Ho2O2Te in I4/mmm
functional: HSE06+D3
remark: 4f levels left out
computed band gap: 1.63 eV

Nb-Rh-Pd compound Nb₆RhPd in Pm-3, (111) surface
functional: the study of adsorption in HSE06+D4 (starting from r²SCAN's structures)
adsorption energy of CO by HSE06+D4: -3.31 eV

Ca₃BN₃ in P4/mmm
functional: DFT-r2SCAN
volume: 14.6 Å³/atom
measured: volume 14.78 Å³/atom (diffraction)

Ta6CN2 in P-31m, interstitial Ge
functional: DFT-r2SCAN
binding energy of one added Ge atom: -5.19 eV
volume that one added Ge atom takes up: 17.8 Å³
change of the cell's net moment with one Ge atom added: 0.00 μB

GdC₂ (gadolinium carbide) in I4/mmm
functional: DFT-r2SCAN
formation energy: -0.31 eV/atom
measured: formation enthalpy -25 kcal/mol (298 K)

Zr-Mn compound Zr₆Mn₇ in C2/m
functional: DFT-r2SCAN
bulk modulus: 80 GPa

Ti-Pt compound TiPt₂ in Immm, (110) surface
functional: RPBE
adsorption energy of NH3 by RPBE: -0.72 eV

Co2Rh3 in R-3m
functional: DFT-r2SCAN
mean energy of a set of vacancies: 1.80 eV

Al₃Se₄ (aluminum selenide) in R-3m, (0001) surface
functional: r²SCAN+rVV10
surface energy: 0.14 J/m2

Hf-Nb compound HfNb₃ in Immm
functional: DFT-r2SCAN
volume: 19.0 Å³/atom

Ni₂GaO₅B ludwigite
functional: r²SCAN+U
bulk modulus: 188 GPa

Sb₂O₂S in Pnnm
functional: DFT-HSE06
formation energy: -0.80 eV/atom

BeP₂ (beryllium phosphide) in I4₁/amd
functional: DFT-r2SCAN
volume: 15.7 Å³/atom

RhBi₇Ag₈K₈Cl₄₀ in P-1
functional: HSEsol
formation energy: -1.20 eV/atom

La-Y-Bi compound LaYBi in P4/nmm
functional: DFT-r2SCAN
density: 7.35 g/cm³
energy above competing phases: 21 meV/atom
cohesive energy: 4.30 eV/atom
states at Fermi level: 0.71 per eV per atom

Y-Ni-Ga compound YNi₂Ga₅ in Immm
functional: DFT-PBEsol
volume: 15.7 Å³/atom

eta2-AlCu (010)
functional: DFT-r2SCAN
remark: on (010), N next to Al and Cu, H to Al
energy of NH3's fragments side by side in r2SCAN: -0.73 eV

Ba2Mn2As2O in C2/m
functional: DFT-r2SCAN
volume: 23.1 Å³/atom

NiSi₆₄ (nickel silicide) in R-3m
functional: DFT-r2SCAN
elongation of the equilibrium shape: 1.13
flatness of the equilibrium shape: 1
share of the equilibrium shape on its main form of face: 42 %
mean surface energy of the equilibrium shape: 1.49 J/m²
formation energy of a 5 nm particle: 0.243 eV per atom
sphericity of the equilibrium shape: 0.96

Th-Ni-Al compound ThNiAl in P-62m
functional: DFT-r2SCAN
net magnetic moment: 0.00 μB/atom

Li2CuSn in Fm-3m, (111) surface
functional: DFT-r2SCAN
remark: perhaps lowered by a distortion
surface energy: 0.51 J/m2

Chevrel-phase Mo₃Te₄ (10-11), sites: 1
functional: RPA, on RPBE's structures
adsorption energy of H in the RPA: 0.12 eV
adsorption energy of OH in the RPA: 0.14 eV
adsorption energy of H less that of OH in the RPA: -0.02 eV

Mn3Fe in Pmmm, (110) surface
functional: DFT-r2SCAN
remark: on (110), with the saddle 0.59 eV below the gas
barrier to splitting gaseous CO in r2SCAN: 0.00 eV

Sm₂MgPdO₆ (samarium magnesium palladium oxide) in P2₁/c
functional: DFT-HSE06
remark: 4f levels left out
computed least direct gap: 3.42 eV
computed band gap with spin-orbit coupling: 3.38 eV